Crystal  Space group  System  Functional  Remark  Result  experimental value
Sr2Pt4Si3  I-4m2  (100) surface, 8.3 Å film  HSE06  doubtful: it includes the strain energy of another functional's geometry  surface energy γ 1.09 J m-2  -
La₂PdNi₄Sb₃  P4̄m2, tetragonal  neutral antimony vacancy defect (5-fold site), 30-atom cell  r²SCAN  -  electronic DOS in a window of about ±0.4 eV centered on the Fermi energy 0.701 states/eV per atom  -
Mg3CdZn2Te6  Cm  -  SG4  -  average ε∞ 7.186; static refractive index n(0) averaged over directions 2.681  -
Y₅C  R3̄m, rhombohedral  -  HSE06  -  electronic DOS in a window of about ±0.4 eV centered on the Fermi energy 0.939 states/eV per atom  -
InAl₂B₂As₅  R3m, rhombohedral  (112̄0) face, 3.8 Å film  r2SCAN+D3(BJ)  -  CBM depth below vacuum 3.94 eV  -
Hf2ZrSiC4  P3m1  (11-20) surface, 5.2 Å film  HSE06  -  CBM depth below vacuum 2.78 eV  -
SiSn  Fmmm, orthorhombic  (001) face, 11.0 Å film, hydrogen-capped  HSE06  -  ionisation energy 4.39 eV  -
IrAlF6  R-3  neutral Al vacancy, 32-atom cell, from the pure elements  r²SCAN  -  defect formation energy 10.63 eV  -
LiCa₃SbO₆  R3̄c, rhombohedral  sodium on the calcium site, 1 in 12  r2SCAN+D3(BJ)-ATM  -  total spin moment ms of the cell 1 μ_B; maximum local spin moment 0.079 μ_B  -
MgYAu2  Fm-3m  Ni substituting for Au, 1 in 16  r2SCAN+rVV10  -  substitution energy E_sub 1.40 eV  -
ZrPtNi₄  F4̄3m, cubic  neutral nickel on the platinum site, 24-atom cell  r²SCAN  -  electronic DOS in a window of about ±0.4 eV centered on the Fermi energy 1.075 states/eV per atom  -
CsKS  P4/nmm  (100) surface, 15.1 Å film  r2SCAN+D3(BJ)  -  ionisation energy 3.04 eV  -
In₅Al  Fmmm, orthorhombic  gallium on the aluminum site, 1 in 4  HSE06  -  electronic DOS in a window of about ±0.4 eV centered on the Fermi energy 0.388 states/eV per atom  -
InAl₄PSb₄  I4̄, tetragonal  -  PBEsol  -  direction-averaged hole mass mh (harmonic mean) 0.200 m_e; shear modulus (VRH average) 29.62 GPa; Young's modulus E in the Hill approximation 75.70 GPa; elastic constant C11 90.13 GPa; elastic constant C12 36.86 GPa  -
Ag₈Sb  I4/mmm, tetragonal  (110) face, 12.3 Å film  r2SCAN+SOC  doubtful: it includes the strain energy of another functional's geometry  surface energy γ 1.11 J m-2  -
MoSi2-type Au₂Al  -  molybdenum on the aluminum site, 1 in 9  r²SCAN  -  length of lattice vector a 3.385 Å; lattice constant c 8.635 Å; ⟨dNN⟩ (dopant site, 14-fold coordination) 2.963 Å; volume change per atom 0.667 %  -
HfSnO4  Pmmm  -  WC  -  calculated largest eigenvalue gap in the neighborhood of the Fermi level 1.979 eV; calculated energy gap between occupied and unoccupied states 1.979 eV  -
HfMoO4  I41/amd  (110) surface, 5.3 Å film  HISS  -  calculated band gap Eg 3.50 eV  -
Cd₃Zn₂S₅  -  film, in (100) orientation,, about 8 Å thick ({110} on the underlying cubic axes), with Te for the outermost S  LDA  -  CBM depth below vacuum 3.95 eV  -
Y₅SnTe₄  I4/m, tetragonal  neutral hydrogen interstitial, 30-atom cell, from the pure elements  LDA  doubtful: it includes the strain energy of another functional's geometry  defect formation energy -0.04 eV  -
Cd₅OS₄  I4̄m2, tetragonal  phosphorus on the sulfur site (site 2 of 2), 1 in 12  MACE-MPA-0 (machine-learned potential)  -  substitution energy E_sub 1.62 eV  -
HfV₆Ga₆  Immm, orthorhombic  neutral hafnium on the vanadium site (site 2 of 2), 26-atom cell, from the pure elements  SevenNet-0 (machine-learned potential)  -  defect formation energy 0.52 eV  -
Ta₂CN  P6̄m2, hexagonal  oxygen on the nitrogen site (site 2 of 2), 8.33% O  r2SCAN+rVV10+SOC  -  electronic DOS in a window of about ±0.4 eV centered on the Fermi energy 0.441 states/eV per atom  -
Rh₂Sb  Pnma, orthorhombic  (100) face, 11.4 Å film  HSE06  -  electron work function 4.46 eV  -
alpha-tellurium(IV) oxide  -  scandium on the tellurium site, 1 in 16  r²SCAN  -  length of lattice vector a 4.867 Å; lattice constant c 7.521 Å; ⟨dNN⟩ (dopant site, 4-fold coordination) 2.036 Å; volume change per atom -1.435 %  -
Ti₂AlN  R3m, rhombohedral  neutral titanium vacancy defect (site 2 of 2), 28-atom cell  HSE06  -  electronic DOS in a window of about ±0.4 eV centered on the Fermi energy 0.330 states/eV per atom  -
InBi₃Te₄  I4/mmm, tetragonal  (100) face, 6.4 Å film  r2SCAN+D4  -  surface energy γ 0.34 J m-2  -
In₃Ga₂P₂As₃  Imm2, orthorhombic  boron on the gallium site (next to 4 As), 1 in 6  HSE06  -  calculated largest eigenvalue gap in the neighborhood of the Fermi level 0.964 eV; calculated energy gap between occupied and unoccupied states 0.964 eV  -
Hg₂Zn₃SeTe₄  Cm, monoclinic  iodine on the tellurium site (site 3 of 4), 1 in 12  r²SCAN  -  length of lattice vector a 7.702 Å; b-axis lattice constant 4.444 Å; lattice constant c 18.23 Å; ⟨dNN⟩ (dopant site, 4-fold coordination) 3.060 Å; volume change per atom 2.898 %  -
Ru4Al5Ge  Cmmm  -  r²SCAN  -  E_form -0.67 eV atom⁻¹  -
Cu₂ZnSiSe₂Te₂  C2, monoclinic  antimony on the tellurium site, 1 in 12  r²SCAN  -  calculated largest eigenvalue gap in the neighborhood of the Fermi level 0.624 eV; calculated energy gap between occupied and unoccupied states 0.000 eV  -
rhombohedral Ba₂BiTaO₆  -  -  PBEsol  -  calculated largest eigenvalue gap in the neighborhood of the Fermi level 2.458 eV; calculated energy gap between occupied and unoccupied states 2.458 eV  Ba2BiTaO6 (R-3): band gap = 3.2 eV (film, 40 nm, optical absorption)